DFT results

Ni5Cu intermetallic in P4/mmm, No. 123, (110) surface plane, 6.9 Å thin film; HSE06; computed VBM–CBM gap: 0.0 eV
Ti2Cu3Al intermetallic in Cmmm, No. 65, (010) surface plane, 12.7 Å thin film; PBEsol+DMFT; computed VBM–CBM gap: 0.0 eV
YPt2Sn in P63/mmc, (10-10) surface, 7.8 Å film; HSE06; computed VBM–CBM gap: 0.0 eV
RbGeO6I(11-20) surface in P312, No. 149, 5.1 Å thin film; r²SCAN; computed VBM–CBM gap: 1.8 eV
Rb2MgCl2Br2(100) surface in I4/mmm, No. 139, 12.5 Å thin film; HSE06; computed VBM–CBM gap: 4.9 eV
potassium silver selenide KAgSe in P4/nmm, No. 129, (100) surface plane, 17.8 Å thin film; HSE06; computed VBM–CBM gap: 1.3 eV
niobium silicide Nb2Si in I4/mcm, No. 140, (101) surface plane, 9.8 Å thin film; LDA; computed VBM–CBM gap: 0.0 eV
Cd4At7Cl in P1; optPBE-vdW; computed VBM–CBM gap: 1.5 eV
Mg4Sn3 intermetallic in Immm, No. 71; HSE06; computed VBM–CBM gap: 0.0 eV
Au5Ag6Ga intermetallic in Immm, No. 71, (001) surface plane, 11.9 Å thin film; LDA; computed VBM–CBM gap: 0.0 eV
InGaAl4P2Sb4 in Cm; vdW-DF-cx; computed VBM–CBM gap: 0.7 eV
TaWMo2 intermetallic in Imm2, No. 44, (010) surface plane, 4.5 Å thin film; PBEsol; computed VBM–CBM gap: 0.0 eV
scandium aluminum germanide Sc2Al3Ge2 in C2/m, No. 12; HISS; computed VBM–CBM gap: 0.0 eV
KO3I(010) surface in P2_1/m, No. 11, 6.4 Å thin film; HSE06@PBE; computed VBM–CBM gap: 5.4 eV; vs experiment: bulk KO3I (P1): optical gap 4.02 eV (single crystal, 298 K, optical absorption edge)
CsK2AsO4(100) surface in I-42m, No. 121, 12.7 Å thin film; HSE03; computed VBM–CBM gap: 4.2 eV
cesium mercury gallium telluride CsHg2GaTe4 in I222, No. 23; r²SCAN; computed VBM–CBM gap: 1.6 eV
barite-type barium chromate(100) surface, 9.0 Å thin film; HSE06; computed VBM–CBM gap: 4.1 eV; vs experiment: bulk BaCrO4 (Pnma): band gap 2.63 eV (powder, UV-visible diffuse reflectance)
Ca2Cu2Sn intermetallic in C2/c, No. 15; HISS; computed VBM–CBM gap: 0.0 eV
Ti2SiN in R-3m; r2SCAN+rVV10; computed VBM–CBM gap: 0.0 eV
Ba4AsSe2 in Cmcm; HSE12s; computed VBM–CBM gap: 0.0 eV
titanium zinc nitride Ti3Zn2N in P4_132, No. 213, (001) surface plane, 10.1 Å thin film; r²SCAN; computed VBM–CBM gap: 0.0 eV
MgHf2In intermetallic in P4/mmm, No. 123; HSE06; computed VBM–CBM gap: 0.0 eV
Al9Ni4Pt2 intermetallic in R3, No. 146; HSE12; computed VBM–CBM gap: 0.0 eV
Hf2RhZn intermetallic in P4/mmm, No. 123, (110) surface plane, 9.3 Å thin film; HSE06; computed VBM–CBM gap: 0.0 eV